{"compound": "YScAl2O6", "space_group": "P21/c", "method": "PET-OMAD-S+D3(BJ) (machine-learned potential)", "atomic volume [Å³/atom]": 11.1}
{"compound": "FeNiB2", "space_group": "Pmn21", "method": "LDA", "atomic volume [Å³/atom]": 7.5}
{"compound": "rock-salt AgCl", "space_group": "Fm-3m", "method": "r²SCAN", "atomic volume [Å³/atom]": 21.3, "experimental value": "volume = 21.33 Å³/atom (diffraction)"}
{"compound": "WC-type NbN", "space_group": "P-6m2", "method": "r²SCAN", "atomic volume [Å³/atom]": 10.9, "experimental value": "volume = 10.44 Å³/atom (diffraction)"}
{"compound": "hexagonal gallium nitride", "method": "PET-MAD-S 1.6+D3(BJ) (machine-learned potential)", "atomic volume [Å³/atom]": 11.3, "experimental value": "volume = 11.52 Å³/atom (diffraction)"}
{"compound": "zinc-blende aluminum arsenide", "space_group": "F-43m", "system": "under biaxial strain of -1.6% in the (110) plane", "method": "PBE", "atomic volume [Å³/atom]": 23.1, "experimental value": "unstrained AlAs (F-43m): volume = 22.67 Å³/atom (diffraction)"}
{"compound": "trigonal ordered ZnS₀.₅Se₀.₅", "space_group": "P3m1", "method": "r²SCAN", "atomic volume [Å³/atom]": 21.1}
{"compound": "Hf2N2O", "space_group": "I4/mmm", "system": "at 4.5 GPa", "method": "PET-OMAD-S (machine-learned potential)", "atomic volume [Å³/atom]": 16.6}